DFT results

In in I4/mmm (at 4 GPa) was studied in PBE+D4 (remark: doubtful: it relaxed to a cell whose proportions differ from the given one's by over 8%), where its DOS near EF (about ±0.2 eV) equals 0.416 states/eV per atom, its Fermi velocity averaged over the Fermi surface equals 15.82 10⁵ m/s, its orientationally averaged unscreened plasma frequency equals 11.13 eV, its ωp (basal plane) equals 10.94 eV, its intraband plasma energy for polarisation parallel to the c axis equals 11.51 eV and its direction-averaged ρλ equals 6.665 10⁻¹⁶ Ω m². Measurements on In (I4/mmm) at ambient pressure find a plasma energy of 10.9 eV (unrestricted Drude plus two-Lorentz fit).
Within GGA-PBEsol, zinc-blende GaP (under uniaxial strain of +2% in the [110] direction, other dimensions fixed) (remark: doubtful) is found to have an electron band mass of 0.33 m_e. Measurements on GaP (F-43m) find an electron mass of 0.334 m_e (n-type, cyclotron mass, B along [110], pulsed-field cyclotron resonance).
Within PET-OMAD-S (machine-learned potential), tetragonal ordered Sn0.25Ge0.75 in P-4m2 is found to have a lowest optical-branch frequency at the BZ center (negative for an imaginary mode) of 53.94 1/cm.
Within WC, cubic LiC in Fm-3m (remark: doubtful: it includes the strain energy of another functional's geometry) is found to have a ΔEf of 1.97 eV atom⁻¹. As measured, Li2C2 (Immm) has a formation enthalpy of -59.4 kJ/mol, or -0.154 eV per atom (give or take 0.022, at 298 K, from the heat of hydrolysis).
trigonal NbSi3C2Ge2 in P3m1 (under 4 GPa) was studied in GGA-PBEsol (remark: doubtful: the result may have an error that comes from the set-up or the analysis), where its maximum distance from Si to its first-shell neighbors equals 2.575 Å.
Within non-SCC DFTB (tight binding), cubic Si5C3 in P-43m (biaxially strained by +3% in the (001) plane) (remark: without LO-TO splitting) is found to have a highest optical phonon frequency at Γ of 723 1/cm.
orthorhombic HfZr2NbSe8 in Pmm2 was studied in GGA-PBE, where its mean atomic volume equals 23.7 A^3/atom.
Within GGA-PBE, rhombohedral AgBiNCl in R3m is found to have a computed lowest direct bandgap of 1.282 eV.
Within GGA-PBEsol, tetragonal FeNi in P4/mmm (in the unit cell of FePt) is found to have a DOS near EF (about ±0.2 eV) of 0.881 states/eV per atom, a Fermi velocity averaged over the Fermi surface of 3.697 10⁵ m/s, a DOS spin polarization near EF of -57.93 % and a maximum local spin moment of 2.868 Bohr magnetons. As measured, unstrained FeNi (alloy, Fm-3m) has an ordered moment of 2.6 μB (for Fe, neutron diffuse scattering).
Within GGA-PBE, BaCaSb4 in Pm (+0.8% biaxial strain in the (001) plane) is found to have a maximum distance from Ca to its first-shell neighbors of 3.639 Å and a relative change in the (001) interplanar spacing of -0.759 %.
orthorhombic MnRuPtPd in Pmmm was studied in MACE-MPA-0 (machine-learned potential) (remark: not the ground state), where its Voigt–Reuss–Hill shear modulus equals 95.96 GPa, its isotropic Young's modulus in the Voigt–Reuss–Hill (VRH) scheme equals 248.0 GPa, its VRH Poisson's ratio equals 0.292, its speed of sound (longitudinal, polycrystalline) equals 5.027 km s⁻¹, its aggregate shear-wave velocity VS equals 2.724 km s⁻¹ and its Debye characteristic temperature from elastic data equals 369.5 K.
Within WC, cubic TaB in Fm-3m (in the unit cell of TaC) is found to have a DOS near EF (about ±0.2 eV) of 0.170 states/eV per atom and a Fermi velocity averaged over the Fermi surface of 6.904 10⁵ m/s.